DFT results

Crystal & Space group & Case & Functional & Remark & Result & experiment \\
\hline
Ru$_{2}$SiGe & R$\bar{3}$m & 2 + 2 superlattice & PET-MAD-S 1.6 (machine-learned potential) & - & polycrystalline shear modulus in the Voigt-Reuss-Hill approximation 118.9 GPa; modulus of elasticity (Hill average) 301.0 GPa; Hill-averaged Poisson ratio 0.266; polycrystalline longitudinal elastic wave velocity v$_{l}$ 6.213 km s⁻¹; transverse wave speed c$_{T}$ in a polycrystalline solid 3.506 km s⁻¹; elastic-constant Debye temperature T$_{D}$ 493.8 K & - \\
Lu2H2ClI3 & P3m1 & - & MACE-MPA-0+D3(BJ) (machine-learned potential) & - & polycrystalline shear modulus in the Voigt-Reuss-Hill approximation 19.34 GPa; modulus of elasticity (Hill average) 47.37 GPa; elastic stiffness c11 111.2 GPa; elastic stiffness c12 31.51 GPa; elastic stiffness c13 3.54 GPa; elastic stiffness c33 27.03 GPa & - \\
AgInSe$_{2}$ & Pmn2$_{1}$ & - & PET-OMat-S (machine-learned potential) & - & polycrystalline shear modulus in the Voigt-Reuss-Hill approximation 12.25 GPa; modulus of elasticity (Hill average) 33.40 GPa; Hill-averaged Poisson ratio 0.363; polycrystalline longitudinal elastic wave velocity v$_{l}$ 3.253 km s⁻¹; transverse wave speed c$_{T}$ in a polycrystalline solid 1.508 km s⁻¹; elastic-constant Debye temperature T$_{D}$ 164.0 K & AgInSe2 (I-42d): longitudinal speed of sound = 3.3 km/s (by ultrasonic resonance interference, on a polycrystal), transverse speed of sound = 1.51 km/s (by ultrasonic resonance interference, on a polycrystal); AgInSe2 (chalcopyrite, I-42d): Debye temperature = 138 K (single crystal) \\
W2MnMgO8 & P2 & SL with (m, n) = (1, 1) & PET-OMat-S (machine-learned potential) & not the ground state & polycrystalline shear modulus in the Voigt-Reuss-Hill approximation 62.79 GPa; modulus of elasticity (Hill average) 162.0 GPa; highest phonon frequency at q = 0 for the cell used in the calculation 843.4 cm⁻¹; Hill-averaged Poisson ratio 0.290; polycrystalline longitudinal elastic wave velocity v$_{l}$ 5.618 km s⁻¹; transverse wave speed c$_{T}$ in a polycrystalline solid 3.054 km s⁻¹ & - \\
Co$_{8}$NiPd & Pmmn & 2 + 2 superlattice & EAM (force field) & - & polycrystalline shear modulus in the Voigt-Reuss-Hill approximation 59.44 GPa; modulus of elasticity (Hill average) 160.2 GPa; Hill-averaged Poisson ratio 0.348; polycrystalline longitudinal elastic wave velocity v$_{l}$ 5.281 km s⁻¹; transverse wave speed c$_{T}$ in a polycrystalline solid 2.553 km s⁻¹; elastic-constant Debye temperature T$_{D}$ 377.5 K & - \\
La$_{4}$Pd$_{4}$CuAg & Pmma & 2 + 2 superlattice & PET-OMat-S (machine-learned potential) & - & polycrystalline shear modulus in the Voigt-Reuss-Hill approximation 11.05 GPa; modulus of elasticity (Hill average) 31.18 GPa; Hill-averaged Poisson ratio 0.412; polycrystalline longitudinal elastic wave velocity v$_{l}$ 3.055 km s⁻¹; transverse wave speed c$_{T}$ in a polycrystalline solid 1.184 km s⁻¹; elastic-constant Debye temperature T$_{D}$ 138.0 K & - \\
HfIrNiSi$_{3}$ & R3m & - & PET-OMat-S (machine-learned potential) & - & polycrystalline shear modulus in the Voigt-Reuss-Hill approximation 48.45 GPa; modulus of elasticity (Hill average) 132.2 GPa; elastic stiffness c11 233.6 GPa; elastic stiffness c12 123.3 GPa; elastic stiffness c13 121.7 GPa; elastic stiffness c33 268.6 GPa & - \\
ScTi$_{2}$Co & P2$_{1}$/m & - & MACE-MPA-0 (machine-learned potential) & - & polycrystalline shear modulus in the Voigt-Reuss-Hill approximation 37.18 GPa; modulus of elasticity (Hill average) 98.53 GPa; Hill-averaged Poisson ratio 0.325; polycrystalline longitudinal elastic wave velocity v$_{l}$ 5.392 km s⁻¹; transverse wave speed c$_{T}$ in a polycrystalline solid 2.745 km s⁻¹; elastic-constant Debye temperature T$_{D}$ 357.6 K & - \\
YBiO$_{4}$ & C2/c & - & SevenNet-l3i5 (machine-learned potential) & - & polycrystalline shear modulus in the Voigt-Reuss-Hill approximation 51.38 GPa; modulus of elasticity (Hill average) 134.3 GPa; highest phonon frequency at q = 0 for the cell used in the calculation 601.3 cm⁻¹; Hill-averaged Poisson ratio 0.307; polycrystalline longitudinal elastic wave velocity v$_{l}$ 5.022 km s⁻¹; transverse wave speed c$_{T}$ in a polycrystalline solid 2.649 km s⁻¹ & - \\
Mg$_{4}$Y$_{6}$AlZn & P2/m & 1 + 1 superlattice & SevenNet-l3i5 (machine-learned potential) & - & polycrystalline shear modulus in the Voigt-Reuss-Hill approximation 17.48 GPa; modulus of elasticity (Hill average) 46.66 GPa; Hill-averaged Poisson ratio 0.335; polycrystalline longitudinal elastic wave velocity v$_{l}$ 4.258 km s⁻¹; transverse wave speed c$_{T}$ in a polycrystalline solid 2.122 km s⁻¹; elastic-constant Debye temperature T$_{D}$ 240.0 K & - \\
CaFe2Ni3 & P6/mmm & - & SevenNet-0 (machine-learned potential) & - & polycrystalline shear modulus in the Voigt-Reuss-Hill approximation 52.72 GPa; modulus of elasticity (Hill average) 138.8 GPa; elastic stiffness c11 183.5 GPa; elastic stiffness c12 81.67 GPa; elastic stiffness c13 95.77 GPa; elastic stiffness c33 235.8 GPa & - \\
MgAu2Al & P63/mmc & - & PET-OMAD-S (machine-learned potential) & - & polycrystalline shear modulus in the Voigt-Reuss-Hill approximation 43.59 GPa; modulus of elasticity (Hill average) 114.9 GPa; elastic stiffness c11 175.8 GPa; elastic stiffness c12 83.76 GPa; elastic stiffness c13 68.79 GPa; elastic stiffness c33 157.9 GPa & - \\
Ca$_{4}$LaLuGe$_{2}$N$_{2}$ & P4/mmm & 1 + 1 superlattice & SevenNet-0 (machine-learned potential) & - & polycrystalline shear modulus in the Voigt-Reuss-Hill approximation 36.98 GPa; modulus of elasticity (Hill average) 93.62 GPa; elastic stiffness c11 111.2 GPa; elastic stiffness c12 28.26 GPa; elastic stiffness c13 46.66 GPa; elastic stiffness c33 144.8 GPa & - \\
BaSrPb$_{4}$ & P2/m & 1 + 1 superlattice & vdW-DF2 & - & polycrystalline shear modulus in the Voigt-Reuss-Hill approximation 12.17 GPa; modulus of elasticity (Hill average) 31.50 GPa; Hill-averaged Poisson ratio 0.294; polycrystalline longitudinal elastic wave velocity v$_{l}$ 2.416 km s⁻¹; transverse wave speed c$_{T}$ in a polycrystalline solid 1.305 km s⁻¹; elastic-constant Debye temperature T$_{D}$ 125.9 K & - \\
Ti$_{5}$Cr & P$\bar{6}$2m & - & SevenNet-0 (machine-learned potential) & doubtful: it relaxed to a cell whose proportions differ from the given one's by over 8% & polycrystalline shear modulus in the Voigt-Reuss-Hill approximation 20.15 GPa; modulus of elasticity (Hill average) 57.36 GPa; elastic stiffness c11 148.8 GPa; elastic stiffness c12 121.2 GPa; elastic stiffness c13 103.1 GPa; elastic stiffness c33 168.7 GPa & - \\
MoWCoNi & P4/nmm & 1 + 1 superlattice & SevenNet-l3i5 (machine-learned potential) & - & polycrystalline shear modulus in the Voigt-Reuss-Hill approximation 49.43 GPa; modulus of elasticity (Hill average) 139.8 GPa; Hill-averaged Poisson ratio 0.414 & - \\
HfGaSn2 & I4/mmm & - & PET-OMAD-S (machine-learned potential) & - & polycrystalline shear modulus in the Voigt-Reuss-Hill approximation 22.95 GPa; modulus of elasticity (Hill average) 63.69 GPa; elastic stiffness c11 119.2 GPa; elastic stiffness c12 104.6 GPa; elastic stiffness c13 66.18 GPa; elastic stiffness c33 137.8 GPa & - \\
Ag$_{2}$Au$_{2}$SnGeO$_{4}$ & P$\bar{1}$ & 2 + 2 superlattice & SevenNet-l3i5 (machine-learned potential) & - & polycrystalline shear modulus in the Voigt-Reuss-Hill approximation 17.03 GPa; modulus of elasticity (Hill average) 46.44 GPa; Hill-averaged Poisson ratio 0.363; polycrystalline longitudinal elastic wave velocity v$_{l}$ 3.021 km s⁻¹; transverse wave speed c$_{T}$ in a polycrystalline solid 1.401 km s⁻¹; elastic-constant Debye temperature T$_{D}$ 184.3 K & - \\
CoSnPb & P4/nbm & 2 + 2 superlattice & SevenNet-0 (machine-learned potential) & - & polycrystalline shear modulus in the Voigt-Reuss-Hill approximation 20.75 GPa; modulus of elasticity (Hill average) 57.21 GPa; Hill-averaged Poisson ratio 0.379; polycrystalline longitudinal elastic wave velocity v$_{l}$ 3.169 km s⁻¹; transverse wave speed c$_{T}$ in a polycrystalline solid 1.401 km s⁻¹; elastic-constant Debye temperature T$_{D}$ 173.0 K & - \\
Rb$_{2}$Pt$_{3}$Se$_{4}$ & Fmmm & - & PET-OMat-S (machine-learned potential) & - & polycrystalline shear modulus in the Voigt-Reuss-Hill approximation 5.32 GPa; modulus of elasticity (Hill average) 14.59 GPa; highest phonon frequency at q = 0 for the cell used in the calculation 227.4 cm⁻¹; Hill-averaged Poisson ratio 0.372; polycrystalline longitudinal elastic wave velocity v$_{l}$ 1.967 km s⁻¹; transverse wave speed c$_{T}$ in a polycrystalline solid 0.888 km s⁻¹ & - \\
FrKAu2Te2 & P-3m1 & - & DFT (r2SCAN) & - & polycrystalline shear modulus in the Voigt-Reuss-Hill approximation 14.20 GPa; modulus of elasticity (Hill average) 36.93 GPa; elastic stiffness c11 73.78 GPa; elastic stiffness c12 45.51 GPa; elastic stiffness c13 11.63 GPa; elastic stiffness c33 32.92 GPa & - \\
WMoRuRh & P4/mmm & 2 + 2 superlattice & PET-OMat-S (machine-learned potential) & - & polycrystalline shear modulus in the Voigt-Reuss-Hill approximation 126.6 GPa; modulus of elasticity (Hill average) 328.4 GPa; elastic stiffness c11 495.9 GPa; elastic stiffness c12 99.36 GPa; elastic stiffness c13 208.7 GPa; elastic stiffness c33 404.4 GPa & - \\
Y$_{6}$AsPTe$_{4}$ & P2$_{1}$/m & 2 + 2 superlattice & MACE-MPA-0 (machine-learned potential) & - & polycrystalline shear modulus in the Voigt-Reuss-Hill approximation 34.85 GPa; modulus of elasticity (Hill average) 88.62 GPa; Hill-averaged Poisson ratio 0.271; polycrystalline longitudinal elastic wave velocity v$_{l}$ 4.369 km s⁻¹; transverse wave speed c$_{T}$ in a polycrystalline solid 2.447 km s⁻¹; elastic-constant Debye temperature T$_{D}$ 269.2 K & - \\
La$_{2}$CoNiCu$_{2}$Si$_{4}$ & P4mm & 1 + 1 superlattice & PET-OMat-S (machine-learned potential) & - & polycrystalline shear modulus in the Voigt-Reuss-Hill approximation 57.44 GPa; modulus of elasticity (Hill average) 147.2 GPa; highest phonon frequency at q = 0 for the cell used in the calculation 315.4 cm⁻¹; Hill-averaged Poisson ratio 0.282; polycrystalline longitudinal elastic wave velocity v$_{l}$ 5.453 km s⁻¹; transverse wave speed c$_{T}$ in a polycrystalline solid 3.007 km s⁻¹ & - \\